{"compound": "monoclinic W7Ta", "space_group": "C2/m, monoclinic", "method": "r²SCAN+rVV10", "near-Fermi-level density of states (DOS, window half-width ≈ 0.2 eV) [states/eV per atom]": 0.350}
{"compound": "WC-type molybdenum phosphide", "method": "LDA (VWN)", "near-Fermi-level density of states (DOS, window half-width ≈ 0.2 eV) [states/eV per atom]": 0.385, "average Fermi velocity [10⁵ m/s]": 6.291}
{"compound": "orthorhombic TiMoN", "space_group": "Cmmm, orthorhombic", "method": "DFT-PBE", "near-Fermi-level density of states (DOS, window half-width ≈ 0.2 eV) [states/eV per atom]": 0.780}
{"compound": "tetragonal Sr2ZrCrO6", "space_group": "P4/mmm, tetragonal", "method": "DFT-PBE", "near-Fermi-level density of states (DOS, window half-width ≈ 0.2 eV) [states/eV per atom]": 0.384, "spin polarization near EF [%]": 100, "largest on-site spin moment [μB]": 2.070}
{"compound": "tetragonal Ni6MgAlC2", "space_group": "P4/mmm, tetragonal", "method": "DFT-PBE", "near-Fermi-level density of states (DOS, window half-width ≈ 0.2 eV) [states/eV per atom]": 0.554}
{"compound": "orthorhombic TiNiGe2", "space_group": "Pmn21, orthorhombic", "system": "under biaxial strain of -0.75% in the (001) plane", "method": "SCAN", "near-Fermi-level density of states (DOS, window half-width ≈ 0.2 eV) [states/eV per atom]": 0.446}
{"compound": "monoclinic Hf2Ti3N5", "space_group": "C2/m, monoclinic", "method": "DFT-PBE", "near-Fermi-level density of states (DOS, window half-width ≈ 0.2 eV) [states/eV per atom]": 0.400}
{"compound": "Ti2PBr", "space_group": "P-6m2", "system": "+2% biaxial strain in the (0001) plane, other dimensions held", "method": "MS2", "near-Fermi-level density of states (DOS, window half-width ≈ 0.2 eV) [states/eV per atom]": 0.727, "average Fermi velocity [10⁵ m/s]": 2.084}
{"compound": "PdTaNbSe6", "system": "freestanding sheet", "method": "DFT-PBE", "near-Fermi-level density of states (DOS, window half-width ≈ 0.2 eV) [states/eV per atom]": 0.185}
{"compound": "tetragonal ScBiFe2O6", "space_group": "P4/mmm, tetragonal", "method": "DFT-PBE", "near-Fermi-level density of states (DOS, window half-width ≈ 0.2 eV) [states/eV per atom]": 0.576, "spin polarization near EF [%]": -72.91, "largest on-site spin moment [μB]": 2.284}
{"compound": "RuH3", "space_group": "R-3c", "method": "DFT-r2SCAN", "near-Fermi-level density of states (DOS, window half-width ≈ 0.2 eV) [states/eV per atom]": 0.253, "spin polarization near EF [%]": -68.99, "largest on-site spin moment [μB]": 0.495}
{"compound": "trigonal SnGe3", "space_group": "P3m1, trigonal", "method": "DFT-PBEsol", "near-Fermi-level density of states (DOS, window half-width ≈ 0.2 eV) [states/eV per atom]": 0.087}
{"compound": "hexagonal TaVN2", "space_group": "P-6m2, hexagonal", "system": "under biaxial strain of +1.2% in the (10-10) plane", "method": "DFT-PBE", "remark": "doubtful", "near-Fermi-level density of states (DOS, window half-width ≈ 0.2 eV) [states/eV per atom]": 0.081}
{"compound": "rhombohedral Mo3Cr3Si2", "space_group": "R32, rhombohedral", "system": "uniaxially strained by +3% along [0001], zero transverse strain", "method": "revPBE", "near-Fermi-level density of states (DOS, window half-width ≈ 0.2 eV) [states/eV per atom]": 0.658}
{"compound": "tetragonal TaSiAs", "space_group": "P4/nmm, tetragonal", "system": "under biaxial strain of -0.5% in the (001) plane", "method": "DFT-PBEsol", "near-Fermi-level density of states (DOS, window half-width ≈ 0.2 eV) [states/eV per atom]": 0.235, "total energy per atom referenced to zero strain [meV/atom]": 0.963, "direction-averaged in-plane stress σip (positive for tension) [GPa]": -1.878}
{"compound": "HfZrMo2N4", "space_group": "Pmm2", "system": "+2% biaxial strain in the (001) plane", "method": "DFT-PBEsol", "near-Fermi-level density of states (DOS, window half-width ≈ 0.2 eV) [states/eV per atom]": 0.312, "total energy per atom referenced to zero strain [meV/atom]": 15.94, "direction-averaged in-plane stress σip (positive for tension) [GPa]": 11.73}
{"compound": "cubic ScPb2PSe6", "space_group": "Fm-3m, cubic", "system": "lattice fixed to that of ScPb2PS6", "method": "DFT-PBEsol", "near-Fermi-level density of states (DOS, window half-width ≈ 0.2 eV) [states/eV per atom]": 0.397}
{"compound": "SnPbSSe", "space_group": "P3m1", "system": "on the lattice of ZnPbSSe", "method": "r²SCAN+rVV10", "near-Fermi-level density of states (DOS, window half-width ≈ 0.2 eV) [states/eV per atom]": 0.205, "average Fermi velocity [10⁵ m/s]": 3.672}
{"compound": "rhombohedral InGaCuO4", "space_group": "R3m, rhombohedral", "method": "SCAN", "near-Fermi-level density of states (DOS, window half-width ≈ 0.2 eV) [states/eV per atom]": 0.079, "spin polarization near EF [%]": -88.48, "largest on-site spin moment [μB]": 0.707}
{"compound": "tetragonal CaIn2Sn", "space_group": "P4/mmm, tetragonal", "method": "AM05", "near-Fermi-level density of states (DOS, window half-width ≈ 0.2 eV) [states/eV per atom]": 0.455}
{"compound": "NbN", "space_group": "Fm-3m", "method": "WC", "remark": "doubtful", "near-Fermi-level density of states (DOS, window half-width ≈ 0.2 eV) [states/eV per atom]": 0.455}
{"compound": "CoNiB", "space_group": "Fmmm", "system": "-3.6% biaxial strain in the (100) plane", "method": "DFT (LDA)", "near-Fermi-level density of states (DOS, window half-width ≈ 0.2 eV) [states/eV per atom]": 0.865, "spin polarization near EF [%]": -9.18, "largest on-site spin moment [μB]": 0.302}
{"compound": "potarite (PdHg)", "space_group": "P4/mmm", "system": "+3% biaxial strain in the (001) plane", "method": "AM05", "near-Fermi-level density of states (DOS, window half-width ≈ 0.2 eV) [states/eV per atom]": 0.356, "average Fermi velocity [10⁵ m/s]": 8.159, "total energy per atom referenced to zero strain [meV/atom]": 9.839, "direction-averaged in-plane stress σip (positive for tension) [GPa]": 2.517}
{"compound": "orthorhombic SrHg2Si2", "space_group": "Imm2, orthorhombic", "system": "under biaxial strain of -2.4% in the (001) plane", "method": "DFT-PBE", "near-Fermi-level density of states (DOS, window half-width ≈ 0.2 eV) [states/eV per atom]": 0.297, "total energy per atom referenced to zero strain [meV/atom]": 8.552, "direction-averaged in-plane stress σip (positive for tension) [GPa]": -2.410}
{"compound": "HfZrSe2Te2", "system": "freestanding sheet", "method": "DFT-PBEsol", "remark": "doubtful", "near-Fermi-level density of states (DOS, window half-width ≈ 0.2 eV) [states/eV per atom]": 0.144}
{"compound": "rock-salt niobium carbide", "measured": "shear modulus = 198 GPa (room-temperature experiment of Brown et al. 1966), Young's modulus = 580 GPa, C11 = 620 GPa (rock salt, single crystal), C12 = 200 GPa (rock salt, single crystal)", "method": "AM05", "near-Fermi-level density of states (DOS, window half-width ≈ 0.2 eV) [states/eV per atom]": 0.359, "average Fermi velocity [10⁵ m/s]": 8.240, "Voigt–Reuss–Hill shear modulus [GPa]": 217.5, "modulus of elasticity (Hill average) [GPa]": 531.7, "elastic modulus C11 [GPa]": 723.7, "elastic modulus C12 [GPa]": 116.9}
{"compound": "Ti2Te3S", "system": "freestanding sheet, isotropic in-plane strain of +3%", "method": "DFT-PBEsol", "remark": "doubtful", "near-Fermi-level density of states (DOS, window half-width ≈ 0.2 eV) [states/eV per atom]": 0.515}
{"compound": "orthorhombic Li3Mg3Ag2", "space_group": "Amm2, orthorhombic", "system": "(001)-plane biaxial strain: +2%, cell clamped out of plane", "method": "PBE+D4", "near-Fermi-level density of states (DOS, window half-width ≈ 0.2 eV) [states/eV per atom]": 0.343}
{"compound": "rhombohedral Ni3Tl2S2", "space_group": "R-3m, rhombohedral", "method": "DFT-r2SCAN", "near-Fermi-level density of states (DOS, window half-width ≈ 0.2 eV) [states/eV per atom]": 0.553}
{"compound": "AuAg2In", "space_group": "Fm-3m", "system": "at 3 GPa", "method": "PBE+D3(BJ)", "near-Fermi-level density of states (DOS, window half-width ≈ 0.2 eV) [states/eV per atom]": 0.271, "average Fermi velocity [10⁵ m/s]": 13.19}
{"compound": "monoclinic Cs3Bi2", "space_group": "C2/c, monoclinic", "method": "DFT-PBEsol", "near-Fermi-level density of states (DOS, window half-width ≈ 0.2 eV) [states/eV per atom]": 1.165}
{"compound": "hexagonal cupric oxide", "space_group": "P63mc, hexagonal", "system": "P = 2.5 GPa", "method": "DFT-PBEsol", "near-Fermi-level density of states (DOS, window half-width ≈ 0.2 eV) [states/eV per atom]": 1.059, "average Fermi velocity [10⁵ m/s]": 2.369}